LaVO₃ (#74) by HSE06 -> theoretical minimum direct band gap 2.72 eV
Eu₂Mo₄O₁₅ (#2) by HSE06 -> theoretical minimum direct band gap 2.87 eV
trigonal Se by GW (G₀W₀@r2SCAN) -> theoretical minimum direct band gap 1.81 eV, renormalisation factor Z at the valence-band maximum 0.75, Z factor at the conduction band edge 0.75, bandgap calculated with spin–orbit coupling (SOC) 1.63 eV, theoretical direct band gap with SOC 1.72 eV [experiment: smallest direct gap 1.95 eV (at an unstated temperature), band gap 1.79 eV]
HoCl₂F (#71) by HSE06 (remark: 4f levels left out) -> theoretical minimum direct band gap 5.96 eV
CsAgPmCl₅ (#15) by HSE06 (remark: 4f levels left out) -> theoretical minimum direct band gap 4.69 eV
KICl₄ (#140) by r2SCAN+rVV10 -> theoretical minimum direct band gap 2.61 eV, bandgap calculated with spin–orbit coupling (SOC) 2.49 eV
Rb₂Pa(IO₃)₆ (#148) by HSE06 -> theoretical minimum direct band gap 1.89 eV
ScCrCl₆ (#5) by HSE06 -> theoretical minimum direct band gap 4.14 eV
Rb2K2F5 (Cmce) by HSE06 -> theoretical minimum direct band gap 0.09 eV
K₄Bi₂O₅ (#2) by HSE06 -> theoretical minimum direct band gap 3.79 eV, bandgap calculated with spin–orbit coupling (SOC) 3.70 eV, theoretical direct band gap with SOC 3.71 eV
C₁₇H₁₉ClN₂O (#2) by HSE06 -> theoretical minimum direct band gap 2.53 eV, bandgap calculated with spin–orbit coupling (SOC) 2.53 eV
Fr2ZnS2 (Ibam) by HSE06 -> theoretical minimum direct band gap 3.30 eV, bandgap calculated with spin–orbit coupling (SOC) 3.16 eV, theoretical direct band gap with SOC 3.23 eV
CoSn2V3(PO4)6 (P1) by HSE06 -> theoretical minimum direct band gap 2.37 eV, bandgap calculated with spin–orbit coupling (SOC) 2.03 eV
TiP2O7 (Pa-3) by GW (G₀W₀@r2SCAN) -> theoretical minimum direct band gap 5.51 eV, renormalisation factor Z at the valence-band maximum 0.74, Z factor at the conduction band edge 0.72
C₁₀H₈HgI₂N₂S₂ (#15) by HSE06 -> theoretical minimum direct band gap 3.99 eV, bandgap calculated with spin–orbit coupling (SOC) 3.81 eV, theoretical direct band gap with SOC 3.84 eV
NiPtCm2O6 (P21/c) by r2SCAN+U -> theoretical minimum direct band gap 2.10 eV, bandgap calculated with spin–orbit coupling (SOC) 1.81 eV
CsKNaH₃ (#11) by HSE06 -> theoretical minimum direct band gap 4.01 eV, bandgap calculated with spin–orbit coupling (SOC) 3.81 eV
CoS (#12) by HSE06 -> theoretical minimum direct band gap 1.41 eV
paraelectric hexagonal YMnO₃ by HSE06 -> theoretical minimum direct band gap 2.57 eV [experiment: YMnO3 (hexagonal, P63cm): optical gap 1.28 eV (single crystal, 298 K, absorption edge)]
Li4FeAlO6 (C2) by HSE06 -> theoretical minimum direct band gap 2.86 eV
Li2PaS3 (C2/m) by r²SCAN -> theoretical minimum direct band gap 0.66 eV, bandgap calculated with spin–orbit coupling (SOC) 0.51 eV
LiSrSbS₃ (#14) by HSE06 -> theoretical minimum direct band gap 2.51 eV, bandgap calculated with spin–orbit coupling (SOC) 2.45 eV, theoretical direct band gap with SOC 2.48 eV
KMnAs (#129) by HSE06 -> theoretical minimum direct band gap 1.87 eV
KSrMnO4 (P212121) by HSE06 -> theoretical minimum direct band gap 3.50 eV